Mg₄CoSTe₄ in I4̄, tetragonal by B3PW91 -> net magnetization 0.30 Bohr magnetons per atom
MgLa₃O in Pm3̄m, cubic, at 0.5 GPa by DFT-PBEsol -> electronic density of states near the Fermi level (within about 0.2 eV) 0.764 states/eV per atom
Pd4CuIn in F-43m by MACE-MPA-0 (machine-learned potential) -> lowest zone-centre optic mode frequency (negative when imaginary) -84.02 cm-1
Np2Pd2In in P4/mbm by r2SCAN+SOC (remark: not the ground state) -> net magnetization 1.48 Bohr magnetons per atom
ZrWMn₄ in F4̄3m, cubic by MS2 -> enthalpy of formation 0.04 eV atom⁻¹
Hf₆RuTeSe in P6̄, hexagonal by vdW-DF-cx -> calculated E_gap 0.00 eV
LiSc₂BiO₆ in R3, rhombohedral, -2.25% biaxial strain in the (0001) plane, other dimensions held by AM05 -> direction-averaged hole mass m_h (harmonic mean) 1.752 mₑ
B2 HfRu, -1.5% uniaxial strain along [111] by PET-MAD-S 1.6 (machine-learned potential) -> volume 16.9 A^3/atom; vs observed: unstrained HfRu (Pm-3m): volume 16.77 Å³/atom (diffraction)
Mg₂MnPN₄ in Fmm2, orthorhombic by DFT-PBEsol -> S-wave velocity of the polycrystalline material 4.652 km/s, θ_D from the mean sound velocity 695.1 K
BaFeSbO6 in P312, spins alternating (10-10) planes by DFT-PBEsol -> net magnetization 0.00 Bohr magnetons per atom
CaCuO₂ in P2₁/m, monoclinic, at 6 GPa by DFT (r2SCAN) -> volume 11.7 A^3/atom
MnTiVO₄ in Cm, monoclinic, +1.6% biaxial strain in the (010) plane by v2-sregTM -> spin polarization P close to the Fermi level -27.98 %, maximum atom-resolved spin moment 4.256 μ_B
CaF2-type FeSi₂, +0.5% biaxial strain in the (111) plane by hybrid DFT (HSE06) -> calculated E_gap 0.00 eV; vs observed: unstrained FeSi2 (β, orthorhombic, Cmce): band gap 0.87 eV (298 K, direct)
NaSrSbCl₆ in P312, trigonal, on the lattice of NaCaSbCl6 by DFT (r2SCAN) -> C13 20.42 GPa, C33 30.33 GPa, C44 10.75 GPa, Poisson's ratio from the Hill-averaged bulk and shear moduli 0.355, polycrystalline longitudinal sound velocity 3.629 km/s, S-wave velocity of the polycrystalline material 1.722 km/s
Ba₂C₂Cl in C2/c, monoclinic by DFT-PBEsol -> volume 25.5 A^3/atom
LaCuAl in P6̄m2, hexagonal, on the lattice of LaPdAl by DFT-PBEsol -> calculated E_gap 0.00 eV